DFT results

| crystal | symmetry | system | theory | result | observed |
|---|---|---|---|---|---|
| Ca₂Pd₄SnSb₃ | P4̄m2 | 119Sn Mössbauer resonance | DFT (r2SCAN) | Sn Mössbauer isomer shift with respect to CaSnO₃ or SnO₂ 2.03 mm/s; nuclear quadrupole splitting of Sn 1.23 mm/s; Vzz at the Sn nucleus -14.8 ×10²¹ V/m²; ηQ(Sn) 0.00 | - |
| NaVH₃BP₂O₁₀ | C2/c | - | r2SCAN+U | formation enthalpy -2.24 eV/atom | - |
| La2Pt3Ga4Sn | P-4m2 | - | DFT (r2SCAN) | density of states at the Fermi level 0.50 per eV per atom | - |
| NiRh2Pt6 | C2/m | - | DFT (r2SCAN) | free-carrier plasma frequency 5.18 eV; root-mean-square Fermi velocity 3.64 ×10⁵ m/s; interconnect figure of merit ρλ 7.61 ×10⁻¹⁶ Ω m²; ωp,min 4.80 eV; Drude plasma energy (maximum over directions) 5.50 eV; resistivity–mean free path product along the best axis 6.86 ×10⁻¹⁶ Ω m² | - |
| RbTl₂SeF | P2₁/m | - | r2SCAN+rVV10 shifted to the HSE06 gap | principal refractive index at 589 nm (axis nearly normal to the ab plane) 2.68; RI at 589 nm (vibration direction 6° from a) 3.64; refractive index nb at 589 nm 3.71 | - |
| Rh₂CuAl₃ | Cmmm | - | DFT (r2SCAN) | optical dielectric constant (real part, 633 nm) -4.1; imaginary part of the relative permittivity at 633 nm 10 | - |
| HoPtIn | P6̄2m | - | DFT (r2SCAN) | σ_abs/V for a small spherical nanoparticle in water at λ = 400–700 nm 15 μm²/μm³; σ_abs/V for a small spherical nanoparticle in water at λ = 700–1350 nm 7.4 μm²/μm³ | - |
| CsSi₃O₆(OH) | P2₁2₁2₁ | - | DFT (r2SCAN) | V/N 15.0 Å3/atom | volume = 14.89 Å³/atom (diffraction) |
| MnGa2MoO6 | C2/c | - | r2SCAN+U | elastic stiffness C11 250 GPa; elastic stiffness C12 131 GPa; elastic stiffness C13 125 GPa; elastic stiffness C22 230 GPa; elastic stiffness C23 126 GPa; elastic stiffness C33 284 GPa | - |
| LaYUO₆ | P3̄1c | - | DFT (r2SCAN) | formation enthalpy -3.60 eV/atom | - |
| KNa₂AgBr₄ | Cmcm | - | r2SCAN+rVV10 | splitting of the top two valence bands 0.00 eV | - |
| MgV4Ru5 | P4/mmm | - | DFT (r2SCAN) | lightness in the CIE L*a*b* color space 84; CIE a* -1; b* (CIELAB color) -1; C* value in CIELAB color space 1 | - |
| TlNiCl₃ | P6₃/mmc | - | r2SCAN+U | mean Bader atomic volume of thallium 31.2 Å³; mean Bader atomic volume of nickel 9.9 Å³; mean Bader atomic volume of chlorine 26.6 Å³ | - |
| InSbSeS₂ | P2₁/m | - | r2SCAN+rVV10 | Vzz at the In nucleus -17.7 ×10²¹ V/m²; ηQ(In) 0.35; In quadrupolar coupling constant CQ (absolute value) 330 MHz; In NQR frequency ν_NQR (highest line) 54.4 MHz; Vzz at the Sb nucleus 20.0 ×10²¹ V/m²; ηQ(Sb) 0.92 | - |
| ScTaRu₂ | P4/mmm | - | DFT (r2SCAN) | free-carrier plasma energy without interband screening 4.43 eV; minimum unscreened plasma energy over polarizations 4.30 eV; lowest plasmon energy ħω_pl 13.67 eV; fraction of incident sunlight absorbed by an opaque specimen 46 %; luminous transmittance of a 10 nm thick film 15 %; spectral width of the indefinite-permittivity range 0.00 eV | - |
| Ge₂AsTe₆ | C2/c | - | r2SCAN+rVV10 | density of states at the Fermi level 0.42 per eV per atom | - |